DFT results

formula	symmetry	case	measured	method	remark	result
L12 LuPd3	-	-	volume 16.35 Å³/atom (diffraction)	revPBE	-	V/N 17.6 Å3/atom
Mo2Co	Fm-3m	at 4.5 GPa	-	GGA-PBEsol	-	near-Fermi-level density of states (DOS, window half-width ≈ 0.2 eV) 1.231 states/eV per atom
rock-salt titanium mononitride	Fm-3m, cubic	+1% axial strain in the [001] direction	-	r²SCAN	-	near-Fermi-level density of states (DOS, window half-width ≈ 0.2 eV) 0.415 states/eV per atom; average v_F 7.191 10⁵ m/s; E(ε) − E(0) 1.322 meV/atom; applied uniaxial stress (σ > 0 for tension) 4.980 GPa
RuRh	P2/m, monoclinic	+0.75% isotropic strain within the (010) plane	-	GGA-PBE	-	electronic density of states at the Fermi level N(E_F) 1.121 states/eV per atom; E(ε) − E(0) 2.765 meV/atom; average in-plane normal stress (+ tensile, − compressive) 4.183 GPa
Sr2HfSnO6	P4/mbm	-	-	RPBE	-	calculated energy gap 2.76 eV
ordered In0.5Ga0.5Sb	P3m1, trigonal	-	-	PET-OMAD-S (machine-learned potential)	-	formation energy -0.08 eV per atom
Ba2SnZrO6	P4/mmm, tetragonal	-	-	MACE-MPA-0 (machine-learned potential)	-	formation energy -2.86 eV per atom
zinc-blende LiI	F-43m	-	LiI (rock salt, Fm-3m): band gap 6.1 eV (mostly low-temperature values)	HSE	-	calculated energy gap 5.32 eV
Zn2NCl	P3m1	+1% biaxial strain in the (0001) plane	-	PBE+D3(BJ)	-	lattice parameter a 3.478 Å; lattice constant c 6.430 Å; crystal density 4.442 g/cm³; mean nearest-neighbour distance 2.061 Å; shortest N–X distance (X in the first shell) 1.885 Å; longest N bond length in the first coordination shell 2.024 Å
wurtzite aluminium antimonide	-	-	AlSb (cubic, F-43m): electronic permittivity 10.2	LDA	doubtful	ε_∞ (isotropic average) 11.54
Sr2FeOsO6	Fm-3m, cubic	+3% isotropic strain within the (111) plane	-	GGA-PBE	-	V/N 13.0 Å3/atom
RuNiSnSi	Pmn2_1, orthorhombic	+2.4% isotropic strain within the (100) plane	-	LDA	-	near-Fermi-level density of states (DOS, window half-width ≈ 0.2 eV) 0.488 states/eV per atom
Hf3S5Se	P3m1	-	-	optB88-vdW	doubtful: it includes the strain energy of another functional's geometry	formation energy -1.77 eV per atom
ordered W0.5Mo0.5Se2	-	freestanding sheet, +3% equibiaxial in-plane strain	-	GGA-PBE	-	electron affinity 4.18 eV
GeSe	-	sheet, -2% biaxial strain in its plane	-	GGA-PBE	-	ionization potential 4.21 eV
LaScO3 (lanthanum scandium oxide)	P-3m1, trigonal	-	LaScO3 (Pnma): volume 13.31 Å³/atom (diffraction)	PET-OMat-S (machine-learned potential)	-	V/N 14.0 Å3/atom
hexagonal cadmium(II) sulfide	-	starting from the wurtzite structure	-	TPSS	doubtful: it includes the strain energy of another functional's geometry	relative energy vs. the P63mc polymorph -2.05 meV/atom
PdNi3GeSi3	Pm, monoclinic	-	-	PET-OMat-S (machine-learned potential)	-	V/N 13.3 Å3/atom
bismuthinite (Bi2S3)	Pnma	+2.4% biaxial strain in the (001) plane, other dimensions held	-	r2SCAN+D3(BJ)	-	mean nearest-neighbour distance 2.649 Å; shortest S–X distance (X in the first shell) 2.593 Å; longest S bond length in the first coordination shell 3.094 Å
Zn2SO	Cm	+1.5% shear strain between [001] and [100]	-	GLLB-SC	doubtful	orientationally averaged effective hole mass (harmonic average) 0.638 mₑ
Y2ScAlO6	P4/mmm	-	-	GGA-PBE	doubtful	orientationally averaged effective hole mass (harmonic average) 0.726 mₑ
CoTiAl2	P4/mmm, tetragonal	-	-	GGA-PBE	-	total magnetic moment per atom 0.02 Bohr magnetons per atom
ordered Ga0.875Al0.125P	P-4m2, tetragonal	-1.2% isotropic strain within the (001) plane	-	HSE06@PBE	-	calculated E_g^dir 2.287 eV
InN (indium(III) nitride)	P6_3/mmc, hexagonal	-	-	GFN1-xTB (tight binding)	-	energy difference ΔE with respect to the wurtzite phase 362.1 meV/atom